Simulation summary

Formula; Symmetry; System; measured; Method; Result
CsAgMgTe2; I-4m2; +3% uniaxial strain along [100], other dimensions held; -; v2-sregTM; theoretical lowest direct bandgap 1.793 eV
Al1 Na1 Se2; C2; +1.2% uniaxial strain along [010]; -; RS-DDH; theoretical lowest direct bandgap 5.087 eV
Bi1 Na3 S4; I-42m; on the lattice of Ag3BiS4; -; GW (G₀W₀@r2SCAN); theoretical lowest direct bandgap 3.272 eV
Os1 P1 Sb1; Pmn21; -; -; DFT-LDA; theoretical lowest direct bandgap 0.933 eV
In1 Nb1 O4; Cmcm; -; -; M05-2X; theoretical lowest direct bandgap 8.539 eV
ordered Hg0.5Cd0.5Se; P3m1; on the lattice of HgZnSe2; -; HSE06 hybrid DFT; theoretical lowest direct bandgap 0.692 eV
CsKPdCl4; Pmmm; -1.5% biaxial strain in the (001) plane; -; WC; theoretical lowest direct bandgap 1.534 eV
K2ThSnS4; P2/m; on the lattice of Tl2ThSnS4; -; DSH; theoretical lowest direct bandgap 2.551 eV
Cd6 Se1 Te5; Cm; -; -; TPSSh; theoretical lowest direct bandgap 1.260 eV
ordered MgSe0.125S0.125Te0.75; Pm; +2% uniaxial strain along [010]; -; PBEsol+D3; theoretical lowest direct bandgap 2.401 eV
C1 Ge1; P42/mnm; on the lattice of SiC; -; HSE06 hybrid DFT; theoretical lowest direct bandgap 3.532 eV
In2 N5 Sc2 Y1; R-3m; -; -; HSE06 hybrid DFT; theoretical lowest direct bandgap 2.260 eV
ordered GaP0.4As0.4Sb0.2; R3m; -; -; GW (G₀W₀@HSE06); theoretical lowest direct bandgap 0.949 eV
Cd3 Se1 Te5 Zn3; P3m1; at 1.5 GPa; -; r2SCAN0; theoretical lowest direct bandgap 2.124 eV
Mg2CdSe2Te; Cmc21; -2% uniaxial strain along [100]; -; DD-RSH-CAM+SOC; theoretical lowest direct bandgap 3.131 eV
wurtzite GaSb; P63mc; -; GaSb (P63mc): band gap = 0.84 eV (nanostructure, monochromated valence EELS onset); N12-SX; theoretical lowest direct bandgap 0.788 eV
Cs1 Li1 Se1; P4/nmm; -; -; SCAN; theoretical lowest direct bandgap 2.797 eV
In2TeSe; Cm; +2% uniaxial strain along [010]; -; HISS+SOC; theoretical lowest direct bandgap 1.612 eV
B1 P1; R-3m; -; B1 P1 (F-43m): smallest direct gap = 4.25 eV (film, photo- and electroreflectance); evGW0@PBEsol; theoretical lowest direct bandgap 3.258 eV
Pb3 S1 Sn1 Te3; R3m; -; -; DFT (PBEsol); theoretical lowest direct bandgap 0.330 eV
LiTiPdGa; F-43m; -; -; PBE0; theoretical lowest direct bandgap 2.281 eV
β-BaHfP2O8; -; -; -; HISS; theoretical lowest direct bandgap 7.339 eV
Ag2 Ge1 Hg1 Te4; I-4; +1.5% biaxial strain in the (001) plane, other dimensions held; -; HSE06 hybrid DFT; "theoretical lowest direct bandgap 0.517 eV; E(ε) − E(0) 3.637 meV atom⁻¹; ⟨σ∥⟩ (tension positive) 1.216 GPa"
MgTa2O6; P42/mnm; -1.5% biaxial strain in the (001) plane; MgTa2O6 (P42/mnm): optical gap = 4.28 eV (at an unstated temperature, from the absorption edge in transmission, on a single crystal); HSE06 hybrid DFT; theoretical lowest direct bandgap 4.619 eV